DFT (r2SCAN) run on tetragonal Ti5VAu2 in P-4m2 finished: lattice parameter along the a axis = 5.046 Å, c-axis lattice parameter = 5.027 Å, ρ_calc = 8.877 g/cm3, nearest-neighbor distance averaged over all atoms = 2.579 Å
r2SCAN+rVV10 run on trigonal SnBi4S7 in P-3m1, ε_[11-20] = -1.2%, uniaxial finished: lattice parameter along the a axis = 4.025 Å, c-axis lattice parameter = 22.17 Å, ρ_calc = 6.344 g/cm3, nearest-neighbor distance averaged over all atoms = 2.777 Å, shortest S nearest-neighbour distance = 2.715 Å, distance from sulfur to the furthest atom in its first coordination sphere = 2.987 Å
DFT (r2SCAN) run on orthorhombic CoGaAl2 in Cmcm finished: lattice parameter along the a axis = 3.010 Å, unit-cell parameter b = 9.194 Å, c-axis lattice parameter = 7.970 Å, ρ_calc = 5.500 g/cm3, nearest-neighbor distance averaged over all atoms = 2.437 Å
r2SCAN+D3(BJ) run on monoclinic Hf2PtSe3Te3 in Cm, ε_[010] = -2%, uniaxial finished: lattice parameter along the a axis = 14.59 Å, unit-cell parameter b = 3.792 Å, c-axis lattice parameter = 9.074 Å, ρ_calc = 8.131 g/cm3, nearest-neighbor distance averaged over all atoms = 2.645 Å, shortest Te nearest-neighbour distance = 2.687 Å
rVV10 run on orthorhombic NOF in P2_12_12_1, under 1.5 GPa pressure finished: lattice parameter along the a axis = 4.179 Å, unit-cell parameter b = 3.541 Å, c-axis lattice parameter = 9.691 Å, ρ_calc = 2.269 g/cm3, change in cell volume = -11.55 % [experiment: NOF (solid) at ambient pressure: density = 1.719 g/cm³ (solid, below melting point)]
DFT (r2SCAN) run on Ta2Nb5 in R-3m finished: lattice parameter along the a axis = 4.672 Å, c-axis lattice parameter = 20.04 Å, ρ_calc = 10.87 g/cm3, nearest-neighbor distance averaged over all atoms = 2.847 Å
r2SCAN+D3(BJ) run on trigonal ordered In0.375Ga0.625Se0.625S0.375 in P3m1, under 2 GPa pressure finished: lattice parameter along the a axis = 3.750 Å, c-axis lattice parameter = 31.24 Å, ρ_calc = 5.169 g/cm3, nearest-neighbor distance averaged over all atoms = 2.458 Å, shortest Ga nearest-neighbour distance = 2.371 Å, distance from gallium to the furthest atom in its first coordination sphere = 2.584 Å
r2SCAN+D3(BJ) run on rhombohedral ordered GaSe0.5S0.5 in R3m finished: lattice parameter along the a axis = 3.666 Å, c-axis lattice parameter = 23.61 Å, ρ_calc = 4.543 g/cm3, nearest-neighbor distance averaged over all atoms = 2.392 Å
DFT (r2SCAN) run on monoclinic InAl2P2Sb in Cm finished: lattice parameter along the a axis = 13.60 Å, unit-cell parameter b = 4.129 Å, c-axis lattice parameter = 5.849 Å, ρ_calc = 3.932 g/cm3, nearest-neighbor distance averaged over all atoms = 2.445 Å, lattice parameter β (conventional cell) = 114.9 degrees
DFT (r2SCAN) run on TaNb4 in I4/m finished: lattice parameter along the a axis = 7.387 Å, c-axis lattice parameter = 3.303 Å, ρ_calc = 10.18 g/cm3, nearest-neighbor distance averaged over all atoms = 2.840 Å, average distance d_avg from Nb to the 8 nearest atoms = 2.858 Å
DFT (r2SCAN) run on wurtz-kesterite Cu2ZnSiS4, under biaxial strain of +0.75% in the (001) plane finished: lattice parameter along the a axis = 6.158 Å, unit-cell parameter b = 6.417 Å, c-axis lattice parameter = 9.568 Å, ρ_calc = 4.002 g/cm3, nearest-neighbor distance averaged over all atoms = 2.208 Å, shortest Si nearest-neighbour distance = 2.149 Å [experiment: Cu2ZnSiS4 (Pc): a = 6.134 Å (synchrotron powder X-ray diffraction, on the paper's own axes); unstrained Cu2ZnSiS4 (orthorhombic wurtz-stannite, Pmn21): density = 3.94 g/cm³ (observed)]
DFT (PBEsol) run on cubic LuNbAl4 in F-43m finished: lattice parameter along the a axis = 7.426 Å, ρ_calc = 6.096 g/cm3, nearest-neighbor distance averaged over all atoms = 2.772 Å
hybrid DFT (HSE06) run on orthorhombic Mg3MoP4 in Pmn2_1 finished: lattice parameter along the a axis = 8.135 Å, unit-cell parameter b = 7.070 Å, c-axis lattice parameter = 6.561 Å, ρ_calc = 2.576 g/cm3, nearest-neighbor distance averaged over all atoms = 2.372 Å, shortest Mg nearest-neighbour distance = 2.536 Å
DFT (r2SCAN) run on rhombohedral RbSnSb in R3m finished: lattice parameter along the a axis = 4.431 Å, c-axis lattice parameter = 20.83 Å, ρ_calc = 4.584 g/cm3, nearest-neighbor distance averaged over all atoms = 3.197 Å
DFT (PBEsol) run on trigonal Sr3Ag2Zn2P4 in P-3m1 finished: lattice parameter along the a axis = 4.243 Å, c-axis lattice parameter = 15.20 Å, ρ_calc = 5.138 g/cm3, nearest-neighbor distance averaged over all atoms = 2.634 Å
r2SCAN+D3(BJ) run on β-SeO2 in Pmc21, +0.8% biaxial strain in the (001) plane finished: lattice parameter along the a axis = 5.130 Å, unit-cell parameter b = 4.536 Å, c-axis lattice parameter = 7.366 Å, ρ_calc = 4.301 g/cm3, nearest-neighbor distance averaged over all atoms = 1.685 Å, shortest O nearest-neighbour distance = 1.621 Å [experiment: unstrained SeO2 (selenolite, P42/mbc): density = 4.162 g/cm³]
DFT (r2SCAN) run on tetragonal HfAg2 in P4/nmm, under 2.5 GPa pressure finished: lattice parameter along the a axis = 3.140 Å, c-axis lattice parameter = 11.27 Å, ρ_calc = 11.78 g/cm3, nearest-neighbor distance averaged over all atoms = 2.877 Å, shortest Ag nearest-neighbour distance = 2.827 Å, distance from silver to the furthest atom in its first coordination sphere = 3.504 Å
r2SCAN+rVV10 run on SnS in Cmc21, at 2 GPa finished: lattice parameter along the a axis = 3.975 Å, unit-cell parameter b = 11.22 Å, c-axis lattice parameter = 4.174 Å, ρ_calc = 5.378 g/cm3, nearest-neighbor distance averaged over all atoms = 2.595 Å, shortest Sn nearest-neighbour distance = 2.595 Å [experiment: SnS (herzenbergite, Pnma) at ambient pressure: density = 5.16 g/cm³ (measured specific gravity)]
DFT (r2SCAN) run on monoclinic MgCdVO4 in Cm finished: lattice parameter along the a axis = 11.61 Å, unit-cell parameter b = 3.168 Å, c-axis lattice parameter = 5.068 Å, ρ_calc = 4.869 g/cm3, nearest-neighbor distance averaged over all atoms = 1.931 Å, lattice parameter β (conventional cell) = 113.0 degrees
DFT (PBEsol) run on tetragonal FeCoNi2 in P4/mmm finished: lattice parameter along the a axis = 3.454 Å, c-axis lattice parameter = 3.551 Å, ρ_calc = 9.099 g/cm3, nearest-neighbor distance averaged over all atoms = 2.443 Å, average distance d_avg from Ni to the 12 nearest atoms = 2.465 Å
hybrid DFT (HSE06) run on orthorhombic ZrSi2C3 in Imm2, under biaxial strain of -3.6% in the (100) plane finished: lattice parameter along the a axis = 3.266 Å, unit-cell parameter b = 9.551 Å, c-axis lattice parameter = 4.392 Å, ρ_calc = 4.446 g/cm3, nearest-neighbor distance averaged over all atoms = 1.882 Å, shortest Zr nearest-neighbour distance = 2.121 Å
DFT (r2SCAN) run on BaCu2GeSe4 in I222 finished: lattice parameter along the a axis = 6.527 Å, unit-cell parameter b = 7.666 Å, c-axis lattice parameter = 8.360 Å, ρ_calc = 5.184 g/cm3, nearest-neighbor distance averaged over all atoms = 2.450 Å, shortest Ge nearest-neighbour distance = 2.380 Å [experiment: BaCu2GeSe4 (trigonal, P31): density = 5.451 g/cm³ (from X-ray cell)]
DFT (r2SCAN) run on monoclinic NaAuF4 in C2/m (remark: doubtful: two programs disagree under PBEsol) finished: lattice parameter along the a axis = 7.296 Å
hybrid DFT (HSE06) run on orthorhombic ordered In0.75Ga0.25P0.75As0.25 in Amm2, under biaxial strain of +1% in the (001) plane finished: lattice parameter along the a axis = 4.176 Å, unit-cell parameter b = 8.338 Å, c-axis lattice parameter = 11.59 Å, ρ_calc = 4.789 g/cm3, nearest-neighbor distance averaged over all atoms = 2.483 Å, shortest Ga nearest-neighbour distance = 2.407 Å